With PBE+U, we obtain for HgMn5O8 (#216) a cell parameter a of 8.844 Å.
Calculations on Ag2Co3 (#166) (at the lattice parameters of Ag2Cu3) with PBEsol yield an average nearest-neighbour interatomic distance of 2.538 Å and an average distance from the Co site to its 12 nearest neighbors of 2.623 Å.
Experiment gives PbTiO3 (P4mm) a volume of 12.62 Å³/atom (298 K, diffraction). With MACE-MPA-0+D3(BJ) (machine-learned potential), we obtain for cubic PbTiO3 (Pm-3m) (started as Pmmm) a volume of 12 Å³ per atom.
Calculations on beta-silver(I) telluride (biaxially strained by -1.5% in the (001) plane) with r2SCAN yield a mean density of states in a window of roughly ±0.4 eV centred on EF of 0.127 states/eV per atom, a strain-induced change in total energy of 2.607 meV atom⁻¹ and an average in-plane stress (σxx + σyy)/2 (tensile > 0) of -1.225 GPa.
With RPBE, we obtain for CoNiGeSi (#6) (-0.8% axial strain in the [100] direction) a volume of 13 Å³ per atom.
Calculations on silicon-II with r2SCAN (remark: doubtful: it includes the strain energy of another functional's geometry) yield a structural energy difference relative to the C2/m form of 324.5 meV atom⁻¹.
Calculations on ZnSiN2 (R3m) with r2SCAN yield a theoretical smallest direct gap of 0.925 eV.
Calculations on SrBaRu2O6 (#225) (biaxially strained by -1.5% in the (001) plane) with PBE yield a volume of 13 Å³ per atom.
With r2SCAN, we obtain for Rb4Cd2CS2 (#123) a formation energy per atom of 0.0 eV/atom.
Calculations on PtNi2Fe3 (P3m1) with r2SCAN yield a net magnetic moment μ of 1.8 Bohr magnetons per atom.
With PBEsol, we obtain for MnFe2Co2 (#69) (biaxially strained by +2.25% in the (001) plane) a spin polarization ratio near the Fermi energy of 4.93 %, a max. atomic spin moment ms of 2.435 Bohr magnetons and an average in-plane stress (σxx + σyy)/2 (tensile > 0) of 6.958 GPa.
Calculations on Ba2HfZrO6 (#123) with HSE06@PBE yield a theoretical smallest direct gap of 5.351 eV.
With MACE-MPA-0 (machine-learned potential), we obtain for CoRu3Si8 (#65) (remark: doubtful: it relaxed to a cell whose proportions differ from the given one's by over 8%) a Hill shear modulus of 55.11 GPa and an aggregate Young's modulus Y (VRH) of 148.1 GPa.
With B3LYP, we obtain for α-VSO5 (ISPIN = 1) a theoretical energy gap of 0.0 eV.
With PBE, we obtain for GaBSb2 (#115) (remark: without LO-TO splitting) a highest phonon wavenumber at q = 0 (without LO–TO splitting) of 493 1/cm.
With LDA, we obtain for CsKMgS2 (#115) a formation energy per atom of -0.9 eV/atom.